Calculated properties

With DFT (r2SCAN), we obtain for RuMoSr2Ba2O8 (space group Amm2) (-1% biaxial strain in the (001) plane) a calculated electronic band gap of 0.23 eV. With hybrid DFT (HSE06), we obtain for Ba2ZrTiO6 (space group P4/mmm) (-1.2% biaxial strain in the (001) plane) a calculated electronic band gap of 3.78 eV. In experiments on unstrained Ba2ZrTiO6 (alloy, Pm-3m), the band gap is 3.3 eV (diffuse reflectance). Calculations on SrHfSb2S2 (space group P4mm) with HSEsol yield a calculated electronic band gap of 0.00 eV. With hybrid DFT (HSE06), we obtain for ordered Sn0.125Si0.875 (space group Pmm2) (at 2 GPa) (remark: doubtful: the step to a band edge, which was taken from another method's bands, may not hold here) a calculated electronic band gap of 0.81 eV. Calculations on ReMoTe4 (space group P-6m2) (at 4 GPa) with DFT (LDA) yield a calculated electronic band gap of 0.00 eV. Calculations on LuLaO3 (space group P3m1) with HSE03 yield a calculated electronic band gap of 5.48 eV. In experiments on LuLaO3 (Pnma), the optical gap is 5.6 eV (at an unstated temperature, on a single crystal). Calculations on InAlPAs (space group P-4m2) (on the lattice of InGaPAs) with r2SCAN+SOC yield a calculated electronic band gap of 1.21 eV. Calculations on rhombohedral CsGeCl3 (space group R3m) (-1.5% biaxial strain in the (0001) plane) with HSE06@PBE yield a calculated electronic band gap of 2.68 eV. Calculations on PdRb2Br4 (space group P4/mmm) with DFT (PBEsol) yield a calculated electronic band gap of 1.31 eV. Calculations on CuLi2Sb (space group F-43m) (-1% biaxial strain in the (001) plane) with hybrid DFT (HSE06) yield a calculated electronic band gap of 0.98 eV. With hybrid DFT (HSE06), we obtain for CuRbH2O2 (space group C2) (on the lattice of KCuH2O2) a calculated electronic band gap of 4.18 eV. Calculations on ordered Sn0.625Ge0.375O (space group Cm) with HSE06@PBE yield a calculated electronic band gap of 2.22 eV. Calculations on Al2O3 (space group R-3) (-4.5% biaxial strain in the (0001) plane) with hybrid DFT (HSE06) yield a calculated electronic band gap of 8.29 eV. As measured, unstrained Al2O3 (R-3c) has a band gap of 9.0 eV. With PBE+D3(BJ), we obtain for GaAl2N3 (space group P3m1) (+0.75% biaxial strain in the (10-10) plane) a calculated electronic band gap of 2.85 eV. As measured, GaAl2N3 (alloy, P63mc) has a band gap of 4.87 eV (film, optical transmittance and reflectance). With DFT (LDA), we obtain for HfZr3O8 (space group Pm) (-1.2% biaxial strain in the (001) plane) a calculated electronic band gap of 4.22 eV. Calculations on Ga6Se7 (space group P21/m) (at 8 GPa) with PBEsol0 yield a calculated electronic band gap of 0.54 eV. Calculations on W2LaLiO8 (space group I-4) (-3% biaxial strain in the (001) plane) with DFT (PBE) yield a calculated electronic band gap of 4.07 eV. With DFT (r2SCAN), we obtain for Pb2HfTiO6 (space group P4/mmm) a calculated electronic band gap of 1.99 eV. Calculations on VAlC2 (space group P3m1) with PW91 yield a calculated electronic band gap of 0.00 eV. With DFT (PBEsol), we obtain for SrRuO3 (space group I4/mcm) (+1.6% biaxial strain in the (001) plane, other dimensions held) a calculated electronic band gap of 0.00 eV. Measurements on unstrained SrRuO3 (Pnma) find a band gap of 0 eV (a metal, no gap). Calculations on ZnSe (space group P4/nmm) (+1.5% biaxial strain in the (001) plane) with r2SCAN+D3(BJ) yield a calculated electronic band gap of 1.79 eV. As measured, unstrained ZnSe (F-43m) has a band gap of 2.58 eV (298 K, direct). Calculations on a sheet of YBiTa2O4S4 with hybrid DFT (HSE06) yield a calculated electronic band gap of 2.74 eV. Calculations on a freestanding sheet of PtSeTe (+1% biaxial strain in its plane) with LDA (VWN) yield a calculated electronic band gap of 0.00 eV. With PBE0, we obtain for Hg2Mg2SeTe3 (space group Pmm2) a calculated electronic band gap of 1.84 eV.